Calculated properties

HSE06@PBE predicts that a sheet of gamma-GaSe (R3m) (3 layers) has a calculated band gap of 1.95 eV. Experimentally, GaSe (R3m) has a band gap of 3.5 eV (film, doped, 1 layer, 77 K, Scanning tunnelling spectroscopy).
PBE+D3 predicts that a neutral Cd vacancy (site 2 of 3) in Mg3Cd3SeTe5 (P3m1) (36-atom cell) has a calculated widest gap near the Fermi level of 1.195 eV and a calculated gap between filled and empty levels of 0.000 eV.
PBEsol predicts that Ga incorporated on the Au sublattice (Ga(Au)) in AuPd (No. 166) (1 in 16) has a density of states within about 0.4 eV of the Fermi level of 0.597 states/eV per atom.
PBEsol predicts that the (10-10) surface of wurtzite ZnO (P63mc) (8.4 Å film) has an ionization potential of 5.86 eV. Experiment gives the (10-10) surface of ZnO (P63mc) an ionisation energy of 7.82 eV ((10-10) face).
r2SCAN gives the (001) surface of GeSi3 (C2/m) (6.7 Å film, hydrogen-capped) an electron affinity of 3.44 eV.
r2SCAN gives a film with its surfaces parallel to the (110) planes of sodium lanthanum oxide (NaLaO2) (about 8 Å thick, with Lu for the outermost La) a calculated band gap of 2.52 eV.
PBE0@PBE gives SrSiO3 (Pm-3m) a calculated widest gap near the Fermi level of 5.479 eV and a calculated gap between filled and empty levels of 5.479 eV.
PBE+D3(BJ) predicts that Pb incorporated on the Ga sublattice (Pb(Ga)) in Al2GaSr2Ge (No. 25) (1 in 4) has a density of states within about 0.4 eV of the Fermi level of 0.354 states/eV per atom.
PBE predicts that the (11-20) surface of hafnium monosilicide (HfSi) (No. 194) (9.3 Å film) has a work function of 4.36 eV.
PBEsol gives the PtPd5Ge3(010) surface (No. 38) (11.5 Å film) a surface energy of 1.53 J/m².
r2SCAN gives defect stannite ZnIn2Se4 (I-42m) a volume of 27.6 Å³ per atom. When ZnIn2Se4 (I-4) is measured, the volume is 26.60 Å³/atom (diffraction).
SevenNet-l3i5 (machine-learned potential) gives HfTeO5 (Pnma) a highest zone-centre vibration of the computed cell of 954.5 cm⁻¹.
PBEsol gives the (11-20) surface of SnGe2SeTe2 (P3m1) (8.4 Å film) a calculated smallest direct gap of 0.903 eV.
LDA gives neutral antisite C on the N sublattice (C(N)) in WNbCN (No. 25) (32-atom cell, from the pure elements) (remark: doubtful: it includes the strain energy of another functional's geometry) a formation energy of 1.82 eV.
PBEsol predicts that the Al2CuPt(001) surface (No. 4) (9.6 Å film) has a surface energy of 1.38 J/m².
PBEsol+D3(BJ) gives Se incorporated on the Cl sublattice (Se(Cl)) in rubidium chloride (RbCl) (No. 65) (under -1.2% of biaxial strain in the (110) plane, 1 in 16) a net spin moment of the cell of 1 μB and a largest spin moment on one atom of 0.809 μB.
vdW-DF-cx gives a two-dimensional crystal of ordered W0.5Mo0.5S1.5Se0.5 (No. 8) (2 layers) (remark: doubtful) an electron affinity of 4.47 eV.
PBEsol gives Sb substituting for Si (site 4 of 4) in SnGe7Si4 (P3m1) (1 in 12) a lattice constant a of 4.045 Å, a lattice constant c of 19.72 Å, a mean distance from the doped site to its 4 nearest neighbours of 2.653 Å and a change in volume per atom of 2.190 %.
PBEsol gives the R8 germanium(11-20) surface (No. 148) (16.0 Å film, hydrogen-capped) a surface energy relative to the bulk and H2 molecules of 0.505 J/m².
PBEsol gives the (100) surface of Sr4As2O (I4/mmm) (4.8 Å film) an electron affinity of 1.98 eV.
PBE predicts that Al3As2P (No. 36) has a mean distance from As to its 4 nearest neighbours of 2.476 Å.
PBEsol gives GaAlIn4Sb6 (No. 6) an energy of mixing from In2GaSb3 and In2AlSb3 in the Pm structure of 0.325 meV/atom.
PBEsol gives a film with its surfaces parallel to the (110) planes of Sc2YN3 (about 9 Å thick ({100} on the underlying cubic axes), with Al for the outermost Y) an electron affinity of 3.85 eV.
PBEsol gives Mg substituting for In (site 3 of 3) in In3GaAl2As6 (P3m1) (1 in 9) a lattice constant a of 4.121 Å, a lattice constant c of 20.62 Å, a mean distance from the doped site to its 4 nearest neighbours of 2.559 Å and a change in volume per atom of -0.544 %.